Ag4CaP2 (space group Cmmm), +0.8% biaxial strain in the (001) plane; DFT-r2SCAN; DOS near EF (about ±0.2 eV) 0.246 states/eV per atom; E_strained − E_unstrained 0.934 meV per atom; average in-plane normal stress (+ tensile, − compressive) 0.984 GPa
gamma′-AlNi3, -0.8% biaxial strain in the (001) plane; DFT-PBEsol; cell volume per atom 10.8 Å³/atom
GaVF6 (space group R-3), +2.25% biaxial strain in the (0001) plane, other dimensions held; DFT-r2SCAN (remark: without LO-TO splitting); highest phonon wavenumber at q = 0 (without LO–TO splitting) 652 cm-1
Pt3Ti5 (space group Cmmm); optB88-vdW; DOS near EF (about ±0.2 eV) 1.397 states/eV per atom
TiNaKF6 (space group P312), +3% biaxial strain in the (10-10) plane, other dimensions held; DD-RSH-CAM; theoretical lowest direct bandgap 12.71 eV
Ru3WO8 (space group Immm); DFT-PBEsol; bulk modulus 275 GPa
CuSr2 (space group Fm-3m), on the lattice of Sr2Rh; DFT-r2SCAN; average band velocity magnitude at EF 3.830 10⁵ m/s; orientationally averaged unscreened plasma frequency 3.810 eV; orientation-averaged ρλ product 14.63 10⁻¹⁶ Ω m²
Al2InScN4 (space group P2/m), +2% biaxial strain in the (001) plane, other dimensions held; DFT-PBEsol; theoretical E_gap 1.84 eV
CaInGe (space group C2/m); HSE03; DOS near EF (about ±0.2 eV) 0.250 states/eV per atom
Al2Au2S3Se (space group C2); SCAN; theoretical lowest direct bandgap 2.564 eV
Sn4Ge7Si (space group P3m1), -2% biaxial strain in the (0001) plane; GAM; DOS near EF (about ±0.4 eV) 0.165 states/eV per atom
Ag4CdCa (space group F-43m); DFT (LDA); heat of formation -0.22 eV atom⁻¹
monoclinic ZrO2 (space group P21/c), at 5 GPa; HSE06+BSE; index of refraction at 589 nm (excitons included) 2.323; vs experiment: ZrO2 (baddeleyite, P21/c) at ambient pressure: refractive index = 2.19 (at 589 nm, single value)
MnCaAs (space group P4/nmm), on the lattice of BaMnAs; r2SCAN+D3(BJ) (remark: doubtful: it relaxed to a cell whose proportions differ from the given one's by over 8%); lowest ω_opt(Γ) (< 0 if imaginary) 81.11 cm-1
Li2SiF6 (space group P-31m); vdW-DF2; elastic stiffness coefficient c33 168.1 GPa; elastic stiffness coefficient c44 39.36 GPa; Poisson's ratio (Hill) 0.238; polycrystalline longitudinal elastic wave velocity vl 6.517 km/s; polycrystalline transverse sound velocity 3.820 km/s; θD from the mean sound velocity 595.3 K
AgCuCdSiTe4 (space group I-4), +1% biaxial strain in the (110) plane; r2SCAN+SOC; cell volume per atom 30.1 Å³/atom
ZrSc2N3 (space group Immm); DFT-r2SCAN; dimensionless electron–phonon coupling λel-ph 0.348; electronic mean free path at room temperature 12.81 nm
ferroelectric TaLiO3, +3% uniaxial strain along [0001]; DFT-PBEsol (remark: doubtful); κL along the c axis at room temperature 6.818 W/mK; vs experiment: unstrained TaLiO3 (trigonal, R3c): thermal conductivity = 4.4 W/(m K)
Sr2LaTaO6 (space group R-3); MACE-MPA-0 (machine-learned potential); elastic stiffness coefficient c44 44.64 GPa; highest phonon frequency at q = 0 for the cell used in the calculation 729.1 cm-1; Poisson's ratio (Hill) 0.309; polycrystalline longitudinal elastic wave velocity vl 5.463 km/s; polycrystalline transverse sound velocity 2.872 km/s; θD from the mean sound velocity 382.6 K
Ga2YLaSi2 (space group P-3m1); MS2 (remark: doubtful: it includes the strain energy of another functional's geometry); heat of formation -0.64 eV atom⁻¹
PdTaS2 (space group R-3m); DFT-PBEsol; DOS near EF (about ±0.2 eV) 0.309 states/eV per atom; average band velocity magnitude at EF 5.115 10⁵ m/s; GH 51.66 GPa; isotropic Young's modulus in the Voigt–Reuss–Hill (VRH) scheme 136.5 GPa; elastic stiffness coefficient c11 182.2 GPa; elastic stiffness coefficient c12 48.82 GPa
Hf2MoCu (space group P4/mmm), on the lattice of Hf2MoPt; DFT-PBEsol; phonon resistivity ρph perpendicular to c at room temperature 26.99 μΩ·cm; phonon-limited resistivity along the c axis at room temperature 25.80 μΩ·cm; dimensionless electron–phonon coupling λel-ph 0.600; electronic mean free path at room temperature 3.850 nm
coesite (SiO2), -1% biaxial strain in the (010) plane; vdW-DF3-opt1; cell volume per atom 11.3 Å³/atom; vs experiment: unstrained SiO2 (C2/c): volume = 11.38 Å³/atom (diffraction)
BeCu2Br4 (space group I-42m); DFT-HSE06; theoretical E_gap 3.62 eV
LiNO3 (space group R32); DFT (LDA); theoretical E_gap 2.74 eV
CuAl2-type In2Cu; DFT (LDA); DOS near EF (about ±0.2 eV) 0.381 states/eV per atom
Mn4TiSc (space group F-43m), -2% biaxial strain in the (111) plane; WC; net magnetic moment μ 0.25 μB/atom
InP, +0.8% uniaxial strain along [110]; OFR2; E_strained − E_unstrained 0.394 meV per atom; uniaxial stress (+ tensile, − compressive) 0.696 GPa
AlNaSe2 (space group C2), -2.4% uniaxial strain along [010]; DFT-PBEsol; E_strained − E_unstrained 1.290 meV per atom; uniaxial stress (+ tensile, − compressive) -0.475 GPa
Mn2HfS6 (space group P-3m1); DFT-HSE06; theoretical E_gap 0.16 eV
Ta2Pb (space group I4/mmm); DFT-HSE06; elastic stiffness coefficient c13 106.8 GPa; elastic stiffness coefficient c33 267.0 GPa; elastic stiffness coefficient c44 94.18 GPa; Poisson's ratio (Hill) 0.279; polycrystalline longitudinal elastic wave velocity vl 4.170 km/s; polycrystalline transverse sound velocity 2.308 km/s
Pt2Mo3Ta3 (space group R32); DFT-HSE06 (remark: without LO-TO splitting); highest phonon wavenumber at q = 0 (without LO–TO splitting) 262 cm-1